First-principles data

crystal, symmetry, experimental value, method, remark, result
Cs4AuCl3, Cmmm, -, r²SCAN+rVV10, -, formation energy per atom -1.8 eV per atom
WSeS (tungsten sulfoselenide), "P-3m1, No. 164", "WSeS (P3m1): optical gap = 1.9 eV (film, 1 layer, 0 K, photoluminescence)", DFT (r2SCAN), -, r2SCAN gap without SOC 1.00 eV
Nb3Te4, P63/m, -, r²SCAN+rVV10, -, ⟨V_Bader⟩(Nb) 15.9 Å^3; ⟨V_Bader⟩(Te) 32.0 Å^3
NaCl-type zirconium monophosphide, -, -, DFT (r2SCAN), "metallic, and in good metals electrons carry most of the heat", B/G 1.70; longitudinal wave speed c_L 6.81 km s⁻¹; transverse speed of sound 3.91 km s⁻¹; average elastic wave velocity v_m 4.34 km s⁻¹; Θ_D 489 K; amorphous limit of the lattice thermal conductivity 1.2 W/mK